compound; space group; system; theory; remark; result; measured
rock-salt SnP; -; -; PBEsol+SOC; -; "density of states within about 0.2 eV of the Fermi level 0.323 states/eV per atom; mean Fermi velocity 13.94 10⁵ m/s"; -
V6GaSi; #200; -4.5% biaxial strain in the (001) plane; LAK; -; "density of states within about 0.2 eV of the Fermi level 1.102 states/eV per atom; energy relative to the unstrained cell 54.22 meV/atom; mean in-plane stress, positive in tension -18.11 GPa"; -
FeMn2Ni; #123; on the lattice of FePt2Ni; PBEsol; -; "density of states within about 0.2 eV of the Fermi level 1.564 states/eV per atom; mean Fermi velocity 2.071 10⁵ m/s; spin polarisation near the Fermi level 7.56 %; largest spin moment on one atom 3.013 μB"; -
ordered Hf0.2Ti0.8N; #71; at 4 GPa; PBE; -; density of states within about 0.2 eV of the Fermi level 0.410 states/eV per atom; -
IrCuAl; #12; at 8 GPa; PBE+SOC; -; density of states within about 0.2 eV of the Fermi level 0.508 states/eV per atom; -
epsilon-ZrH2; #139; -; PBEsol; -; "density of states within about 0.2 eV of the Fermi level 0.192 states/eV per atom; Drude plasma energy (mean over directions) 3.744 eV; Drude plasma energy (in the basal plane) 3.687 eV; Drude plasma energy (along c) 3.856 eV; resistivity times mean free path, ρλ (mean over directions) 19.67 10⁻¹⁶ Ω m²; resistivity times mean free path, ρλ (in the basal plane) 20.30 10⁻¹⁶ Ω m²"; -
TiCrC2; #166; -; PBE; doubtful; "density of states within about 0.2 eV of the Fermi level 0.505 states/eV per atom; mean Fermi velocity 2.762 10⁵ m/s"; -
HfNi4Sn; #216; -; r2SCAN; -; density of states within about 0.2 eV of the Fermi level 0.794 states/eV per atom; -
HfZr2CN2; P3m1; -3% biaxial strain in the (11-20) plane; PBE; -; "density of states within about 0.2 eV of the Fermi level 0.275 states/eV per atom; energy relative to the unstrained cell 38.21 meV/atom; mean in-plane stress, positive in tension -17.34 GPa"; -
MnAu2; #139; -3% biaxial strain in the (001) plane; PBEsol; -; "density of states within about 0.2 eV of the Fermi level 0.300 states/eV per atom; mean Fermi velocity 8.494 10⁵ m/s; spin polarisation near the Fermi level 1.13 %; largest spin moment on one atom 3.700 μB; energy relative to the unstrained cell 12.83 meV/atom; mean in-plane stress, positive in tension -3.997 GPa"; unstrained MnAu2 (I4/mmm): ordered moment 3.6 μB (powder, for Mn, 0 K, neutron diffraction)
D023 ZrAl3; #139; -; LDA; -; density of states within about 0.2 eV of the Fermi level 0.271 states/eV per atom; -
Ir2PtNiSi4; #6; -3% biaxial strain in the (100) plane, other dimensions held; r2SCAN; -; "density of states within about 0.2 eV of the Fermi level 0.228 states/eV per atom; energy relative to the unstrained cell 40.91 meV/atom; mean in-plane stress, positive in tension -16.73 GPa"; -
rock-salt AlAs; Fm-3m; -; r2SCAN; -; "density of states within about 0.2 eV of the Fermi level 0.351 states/eV per atom; mean Fermi velocity 7.258 10⁵ m/s"; -
Nb4CN3; #164; -2.4% biaxial strain in the (11-20) plane, other dimensions held; PBE; -; "density of states within about 0.2 eV of the Fermi level 0.293 states/eV per atom; energy relative to the unstrained cell 31.02 meV/atom; mean in-plane stress, positive in tension -20.12 GPa"; -
Ni2Si3; #164; -; LDA (VWN); -; density of states within about 0.2 eV of the Fermi level 0.472 states/eV per atom; -
MoAsI; P-6m2; -; LDA; -; density of states within about 0.2 eV of the Fermi level 0.810 states/eV per atom; -